DFT results

We ran LDA on WMoN2 (Pmm2) (+1.5% uniaxial strain along [100]) and found that its D(E) averaged from about 0.2 eV below to about 0.2 eV above EF is 0.507 states/eV per atom, its mean Fermi velocity ⟨vF⟩ is 5.647 10⁵ m/s, its energy difference ΔE with respect to the unstrained lattice is 3.957 meV per atom and its longitudinal stress in uniaxial tension (+) or compression (−) is 8.371 GPa.

When Ta4NbWCN5 (Pm, #6) is calculated with PBE, the mean atomic volume is 11.5 Å³ per atom.

When Ba3SrSi8 (R32) (-0.8% biaxial strain in the (11-20) plane) is calculated with PBEsol, the unit cell dimension c is 11.42 Å, the D_calc is 4.194 g cm⁻³, the mean nearest-neighbor separation is 2.694 Å, the distance from strontium to the closest atom in its first coordination shell is 3.265 Å, the longest center-to-vertex distance in the Sr coordination polyhedron is 3.303 Å and the out-of-plane strain ε⊥ for the (11-20) orientation is 0.480 %.

We ran PBEsol on CaSnO2S (P4/mmm, #123) (at a pressure of 3 GPa) and found that its lattice parameter along the a axis is 3.989 Å, its unit cell dimension c is 5.008 Å, its D_calc is 4.643 g cm⁻³, its mean nearest-neighbor separation is 2.262 Å and its average Ca-site bond length (12 nearest neighbors) is 3.074 Å.

We ran MACE-MPA-0 (machine-learned potential) on 24R-silicon carbide (under biaxial strain of -1.2% in the (0001) plane) and found that its mean atomic volume is 10.3 Å³ per atom. Experimentally, unstrained SiC (24-layer polytype, R3m) has a volume of 10.37 Å³/atom (diffraction).

When CdZnSe2 (P-4m2, #115) is calculated with Stillinger-Weber (force field), the energy relative to the P3m1 phase is -5.67 meV per atom.

When In2MnSnTe4 (I-42m, #121) (under biaxial strain of -1.6% in the (001) plane) is calculated with LDA, the magnetic moment per atom is 0.00 μB per atom.

We ran MACE-MPA-0+D3(BJ) (machine-learned potential) on CsRbPt3S4 (Cmcm, #63) and found that its formation energy per atom is -0.78 eV per atom.

We ran WC on HfSnO4 (P4/mmm) and found that its mean atomic volume is 10.9 Å³ per atom.

We ran PBE on YCo9Si2 (I41/amd, #141) and found that its lattice parameter along the a axis is 9.645 Å and its unit cell dimension c is 6.269 Å.

We ran rSCAN on Pt2Si (diplatinum silicide) (P63/mmc, #194) (at a pressure of 20 GPa) and found that its D(E) averaged from about 0.2 eV below to about 0.2 eV above EF is 0.414 states/eV per atom.

We ran PBE on alpha-molybdenum disilicide (uniaxially strained by -2.4% along [001]) and found that its D(E) averaged from about 0.2 eV below to about 0.2 eV above EF is 0.079 states/eV per atom, its energy difference ΔE with respect to the unstrained lattice is 12.24 meV per atom and its longitudinal stress in uniaxial tension (+) or compression (−) is -12.18 GPa.

We ran PBEsol on GePN3 (Amm2, #38) and found that its computed band gap is 0.59 eV.

We ran MACE-MPA-0 (machine-learned potential) on PdNi2ZnSb4 (P2/m, #10) and found that its mean atomic volume is 19.7 Å³ per atom.

When Ca2FeNbO6 (P21/m, #11) is calculated with PBE+U, the magnetic moment per atom is 0.00 μB per atom.

When Zr2Ga3Al3 (P-4m2, #115) is calculated with PET-OMAD-S (machine-learned potential) (remark: without LO-TO splitting), the highest Γ-point phonon frequency is 305 cm⁻¹.